First-principles data

According to DFT-PBEsol, orthorhombic Fe2PbOS2 in Pmmn has a net magnetic moment μ of 0.99 μB/atom. At the SevenNet-0 (machine-learned potential) level, Al3B5C in Amm2 shows a lowest ω_opt(Γ) (< 0 if imaginary) of -131.3 cm-1. According to DFT-PBEsol, hexagonal Sr2KAsCl2 in P-6m2 (remark: without LO-TO splitting) has a highest optical phonon frequency at Γ of 197 cm-1. At the RPBE level, tetragonal Ta2NaKO6 in P4/mmm (remark: doubtful) shows a harmonic mean of the directional hole effective masses of 1.567 m_e. At the DFT-PBE level, trigonal GeZn5O6 in P3m1 shows a ΔEf of -1.29 eV per atom. According to PBE+D3, orthorhombic AlAgKF5 in Pmmm (sheared by +3.38% between the [001] and [100] axes) has an electron effective mass of 0.68 m_e. At the MACE-MPA-0 (machine-learned potential) level, rhombohedral TiSc2ZnO6 in R3 shows an elastic tensor component C44 of 47.97 GPa, a VRH Poisson's ratio of 0.277, a polycrystalline longitudinal sound velocity of 6.572 km s⁻¹, a transverse wave speed cT in a polycrystalline solid of 3.650 km s⁻¹ and a θD from elastic constants of 537.4 K. At the WC level, cubic ScN shows a density of states N(E) averaged over approximately EF ± 0.2 eV of 0.027 states/eV per atom. According to DFT (LDA), HfZrS4 in P-4m2 has a calculated lowest direct bandgap of 0.696 eV. According to PET-OMat-S (machine-learned potential), trigonal Hg4S2SeTe in P3m1 has a lowest ω_opt(Γ) (< 0 if imaginary) of 17.65 cm-1. According to DFT-PBEsol, Ni4AgCuSn2 in P4/mmm has a bulk modulus B of 164 GPa. According to DFT-PBE, ZrN in P63/mmc (-1.5% biaxial strain in the (0001) plane) (remark: without LO-TO splitting) has a highest optical phonon frequency at Γ of 620 cm-1. According to DFT-HSE06, InBNAs in R3m (on the lattice of InBNP) has a calculated lowest direct bandgap of 0.374 eV. According to DFT-PBEsol, Mg4MnO5 in I4/mmm (-2% biaxial strain in the (001) plane) has a calculated band gap of 0.00 eV. Experiment gives FePt (P4/mmm) at ambient pressure a volume of 13.80 Å³/atom (diffraction). According to SCAN, cubic FePt in Pm-3m (at a pressure of 7.5 GPa) has a volume of 13.3 Å³ per atom. According to PET-OMat-S (machine-learned potential), orthorhombic Ni3RuSi8 in Cmmm (remark: without LO-TO splitting) has a highest optical phonon frequency at Γ of 403 cm-1. According to PBE0@PBE, HfZr3Se8 in Amm2 has a calculated band gap of 1.88 eV. At the DFT-PBEsol level, hexagonal Al3Nb2C4 in P6_3/mmc shows a density of states N(E) averaged over approximately EF ± 0.4 eV of 0.149 states/eV per atom. At the GW (G0W0@PBE) level, Mg4S2SeTe in P3m1 (-4.5% biaxial strain in the (0001) plane, other dimensions held) shows a calculated band gap of 2.47 eV. According to HSEsol, tetragonal GaIn3Te4 in I422 (under biaxial strain of +3% in the (110) plane, other dimensions fixed) has a calculated band gap of 0.63 eV. At the PBE0@PBE level, tetragonal Mg2SSe in P-4m2 (+0.5% uniaxial deformation along [110]) shows a calculated lowest direct bandgap of 4.484 eV. According to DFT-PBE, WCo3 in Pmmm (no spin) (remark: doubtful: it includes the strain energy of another functional's geometry) has a ΔE vs. the FM-initialized calculation of 57.19 meV per Co atom. At the DFT-PBE level, a nanosheet of BN (+2.25% equibiaxial in-plane strain) shows a lowest ω_opt(Γ) (< 0 if imaginary) of 805.5 cm-1. According to DFT-PBE, monoclinic Al2ScBN4 in Pm has a volume of 10.4 Å³ per atom. According to PET-OMat-S (machine-learned potential), tetragonal Mo2HfSi2 in I4/mmm has a ΔEf of -0.32 eV per atom. At the DFT-PBE level, LaMn5P3 in Cmcm shows a net magnetic moment μ of 0.00 μB/atom. According to LDA+U, orthorhombic TaCu3As2I2 in Cmm2 has a volume of 23.5 Å³ per atom. At the DFT-PBEsol level, monoclinic Ti2ZrHfO8 in Pm (+3% uniaxial deformation along [010]) (remark: doubtful) shows a harmonic mean of the directional hole effective masses of 1.950 m_e. At the rev-vdW-DF2 level, tetragonal Sn3CuO4 in P4mm shows a crystallographic density Dx of 5.994 g/cm³, a mean NN distance of 2.136 Å, a lattice constant a of 3.844 Å, a lattice constant c of 9.065 Å and an average distance from the Cu site to its 4 nearest neighbors of 1.955 Å. According to PBE+D3(BJ), trigonal PtVSSe3 in P3m1 (under biaxial strain of +1.6% in the (0001) plane, other dimensions fixed) has a density of states N(E) averaged over approximately EF ± 0.2 eV of 0.413 states/eV per atom, a spin polarisation near the Fermi level of 75.67 %, a largest single-site spin moment (m_max) of 1.324 μB, a strain-induced change in total energy of 5.179 meV/atom and an average in-plane stress (σxx + σyy)/2 (tensile > 0) of 2.822 GPa. According to MACE-MPA-0 (machine-learned potential), HfNb3WC5 in R3m (-1% biaxial strain in the (0001) plane) has a volume of 11.3 Å³ per atom. Experiment gives Al4C3 (R-3m) a highest zone-centre phonon of 864 cm⁻¹ (the highest of six Raman-active modes, at room temperature, by Raman spectroscopy, on a powder). According to DFT-PBEsol, rhombohedral Al4C3 in R-3m (+2% uniaxial strain along [0001]) (remark: without LO-TO splitting) has a highest optical phonon frequency at Γ of 812 cm-1.